| Crystal | Space group | Case | experiment | Theory | Remark | Cell volume per atom [Å³ per atom] |
|---|---|---|---|---|---|---|
| LaAu2ZnSi | I-4m2 | - | - | DFT-PBEsol | - | 19.8 |
| BaCdBiH | P3m1, #156 | - | - | LAK | - | 29.4 |
| Mo₂SSe₂Te | Pm, #6 | (001) biaxial strain, ε = +1% | - | rVV10 | - | 22.3 |
| La2YO3 | P-3m1 | +1.2% biaxial strain in the (0001) plane | - | rSCAN | - | 16.0 |
| TaRuAgNi | Pmmm | - | - | BEEF-vdW | - | 14.9 |
| chalcopyrite CuGaSe₂ | - | (100) biaxial strain, ε = +0.5% | unstrained CuGaSe2 (I-42d): volume 21.76 Å³/atom (293 K, diffraction) | PET-OMat-S (machine-learned potential) | - | 22.7 |
| Ba4SSe3 | P4/mmm | - | - | DFT-r2SCAN | - | 35.8 |
| ReRh₂ | Cmcm, #63 | (010) biaxial strain, ε = -1% | - | BEEF-vdW | - | 14.1 |
| Pb₃SnO₆ | R-3, #148 | - | - | WC | - | 14.3 |
| epsilon1-Cu₃Ge | - | -1.5% strain applied along the [001] axis | - | DFT-HSE06 | - | 12.7 |
| Sn₂Ge₃SSe₄ | R3m, #160 | - | - | DFT-PBEsol | - | 23.1 |
| Ba₂MnZn₂As₂O₂ | I4/mmm, #139 | (001) biaxial strain, ε = -0.5% | - | DFT-HSE06 | - | 19.5 |
| AgCuIn₂Te₄ | I-4, #82 | 2 GPa | - | PET-OMat-S+D3(BJ) (machine-learned potential) | - | 30.4 |
| CuSi₂P₃ | Imm2, #44 | (100) biaxial strain, ε = -1% | - | DFT-r2SCAN | - | 17.6 |
| NaO2Cl | C2/c | +1% uniaxial strain along [001] | - | r²SCAN+D3(BJ) | - | 14.3 |
| PdPtNi2GeSi | P4mm | - | - | HSEsol | - | 12.6 |
| Hf5S3Se5Te2 | P3m1 | +4.5% biaxial strain in the (0001) plane | - | r²SCAN+D3(BJ) | - | 27.1 |
| Rb4SSe | P4/mmm | -1% biaxial strain in the (001) plane | - | GAM | - | 42.3 |
| MnCo₂In | Fm-3m, #225 | - | - | DFT-HSE06 | doubtful | 15.5 |
| NbAuLi | Cmme, #67 | 12 GPa | - | SG4 | - | 14.2 |
| Zn₆HgSe₃Te₄ | R3m, #160 | - | - | MACE-MPA-0 (machine-learned potential) | - | 28.2 |
| Ca2Cu2In | Immm | - | - | DFT-r2SCAN | - | 22.3 |
| RhAgCu₂ | Pmm2, #25 | - | - | DFT-HSE06 | - | 13.9 |
| HfNbN2 | P-6m2 | 1 + 1 superlattice | - | PET-OMat-S (machine-learned potential) | - | 11.3 |
| full-Heusler TiNi₂Sn | - | - | volume 14.11 Å³/atom (diffraction) | DFT-PBEsol | - | 13.8 |
| Ti₄Pt₄Pb₃Si | Pmm2, #25 | - | - | PET-OMat-S (machine-learned potential) | - | 20.1 |
| orthorhombic OsB₂ | Pmmn, #59 | - | volume 9.18 Å³/atom (diffraction) | DFT-r2SCAN | - | 9.2 |
| BaGeSb | P-6m2, #187 | - | - | DFT-PBEsol | - | 31.7 |
| hexagonal close-packed Al | - | +1.6% strain applied along the [0001] axis | unstrained Al (Fm-3m): volume 16.41 Å³/atom (diffraction) | DFT-HSE06 | - | 16.6 |
| CuAu-ordered GaAlN₂ | - | 8 GPa | - | DFT-PBEsol | - | 10.5 |
| LiHg2AlSe4 | I-4 | +3% biaxial strain in the (110) plane | - | PET-MAD-S 1.6+D3(BJ) (machine-learned potential) | - | 26.6 |
| NaLiSrBr4 | Cm | - | - | PBEsol+D3 | - | 28.7 |